Simulation summary

TiPtS2Se2 in P-3m1 by rVV10 (remark: without LO-TO splitting) -> highest-frequency Γ mode without LO–TO splitting 318 cm^-1
Ni4N3 in I4/mmm by SevenNet-l3i5 (machine-learned potential) (remark: without LO-TO splitting) -> highest-frequency Γ mode without LO–TO splitting 393 cm^-1
tetragonal Pt5SnSb in P4/mmm by SevenNet-l3i5 (machine-learned potential) (remark: without LO-TO splitting) -> highest-frequency Γ mode without LO–TO splitting 191 cm^-1
Ba2Sr2TiGeS8 in Pm by PET-OMAD-S+D3(BJ) (machine-learned potential) (remark: without LO-TO splitting) -> highest-frequency Γ mode without LO–TO splitting 475 cm^-1
tetragonal carbon dioxide (CO2) in P4_2/mnm by DFT (LDA) (remark: without LO-TO splitting) -> highest-frequency Γ mode without LO–TO splitting 2440 cm^-1 [experimental value: CO2 (alpha-CO2 (cubic), Pa-3): highest zone-centre phonon 2344 cm⁻¹ (film, 65 K, infrared transmission spectroscopy)]
tetragonal KLiZnTe2 in I-4m2 by DFT-r2SCAN (remark: without LO-TO splitting) -> highest-frequency Γ mode without LO–TO splitting 343 cm^-1
orthorhombic SiCl3At in Pmn2_1 by PET-MAD-S 1.6+D3(BJ) (machine-learned potential) (remark: without LO-TO splitting) -> highest-frequency Γ mode without LO–TO splitting 583 cm^-1
tetragonal YZrN2 in P4/mmm by AM05 (remark: without LO-TO splitting) -> highest-frequency Γ mode without LO–TO splitting 518 cm^-1
cubic Sc3Tl in Pm-3m by vdW-DF-cx (remark: without LO-TO splitting) -> highest-frequency Γ mode without LO–TO splitting 225 cm^-1
monoclinic Ag3RuF7 in Cm by SevenNet-0 (machine-learned potential) (remark: without LO-TO splitting) -> highest-frequency Γ mode without LO–TO splitting 482 cm^-1
monoclinic YAlN2 in C2/m by SevenNet-l3i5+D3(BJ) (machine-learned potential) (remark: without LO-TO splitting) -> highest-frequency Γ mode without LO–TO splitting 665 cm^-1
C4H12Br6O4Ta2 in P-1, at 1.5 GPa by rVV10 (remark: without LO-TO splitting) -> highest-frequency Γ mode without LO–TO splitting 3092 cm^-1
rhombohedral KInBr3 in R-3 by DFT-PBEsol (remark: without LO-TO splitting) -> highest-frequency Γ mode without LO–TO splitting 158 cm^-1
Sr3Zn2P4 in C2/m by PET-MAD-S 1.6 (machine-learned potential) (remark: without LO-TO splitting) -> highest-frequency Γ mode without LO–TO splitting 405 cm^-1
L10 FeNi, under an applied pressure of 2 GPa by DFT-PBEsol (remark: without LO-TO splitting) -> highest-frequency Γ mode without LO–TO splitting 306 cm^-1
cubic cesium hydride (CsH) in Pm-3m, under biaxial strain of +2% in the (111) plane by DFT-PBEsol (remark: without LO-TO splitting) -> highest-frequency Γ mode without LO–TO splitting 397 cm^-1
rhombohedral LiBrF6 in R-3m by optB88-vdW (remark: without LO-TO splitting) -> highest-frequency Γ mode without LO–TO splitting 553 cm^-1
trigonal CsTlMg2Sb2 in P-3m1 by DFT-PBEsol (remark: without LO-TO splitting) -> highest-frequency Γ mode without LO–TO splitting 205 cm^-1
orthorhombic VPd2Au in Cmcm by SevenNet-0 (machine-learned potential) (remark: not the ground state; without LO-TO splitting) -> highest-frequency Γ mode without LO–TO splitting 189 cm^-1
cubic LaIn3 in Pm-3m, cell parameters taken from CaIn3 by DFT-r2SCAN (remark: without LO-TO splitting) -> highest-frequency Γ mode without LO–TO splitting 156 cm^-1
CrCo2 in Pnma by DFT-r2SCAN (remark: without LO-TO splitting) -> highest-frequency Γ mode without LO–TO splitting 334 cm^-1
monoclinic Zr2PtCo in P2_1/m by MACE-MPA-0 (machine-learned potential) (remark: without LO-TO splitting) -> highest-frequency Γ mode without LO–TO splitting 194 cm^-1
La2Zn3Si in Fmmm by DFT-PBEsol (remark: without LO-TO splitting) -> highest-frequency Γ mode without LO–TO splitting 297 cm^-1
monoclinic In3AsS3 in Cm by MACE-MPA-0 (machine-learned potential) (remark: without LO-TO splitting) -> highest-frequency Γ mode without LO–TO splitting 327 cm^-1
orthorhombic Ga6AsP5 in C222 by PET-MAD-S 1.6 (machine-learned potential) (remark: without LO-TO splitting) -> highest-frequency Γ mode without LO–TO splitting 365 cm^-1
rhombohedral CdZn3Se2Te2 in R3m by MACE-MPA-0 (machine-learned potential) (remark: without LO-TO splitting) -> highest-frequency Γ mode without LO–TO splitting 207 cm^-1
orthorhombic Pt3Ag5 in Cmmm by EAM (force field) (remark: without LO-TO splitting) -> highest-frequency Γ mode without LO–TO splitting 199 cm^-1
trigonal InGa2Al3N6 in P3m1, under biaxial strain of -1.5% in the (0001) plane by DFT-PBEsol (remark: without LO-TO splitting) -> highest-frequency Γ mode without LO–TO splitting 840 cm^-1
rhombohedral MgSn2Bi2 in R-3m by DFT-PBEsol (remark: without LO-TO splitting) -> highest-frequency Γ mode without LO–TO splitting 156 cm^-1
orthorhombic Ti5TaPt6 in Cmmm by EAM (force field) (remark: without LO-TO splitting) -> highest-frequency Γ mode without LO–TO splitting 250 cm^-1
rhombohedral KCuF6 in R-3 by DFT (LDA) (remark: without LO-TO splitting) -> highest-frequency Γ mode without LO–TO splitting 629 cm^-1
C6H9FO4 in P212121 by r2SCAN+D3(BJ) (remark: without LO-TO splitting) -> highest-frequency Γ mode without LO–TO splitting 3462 cm^-1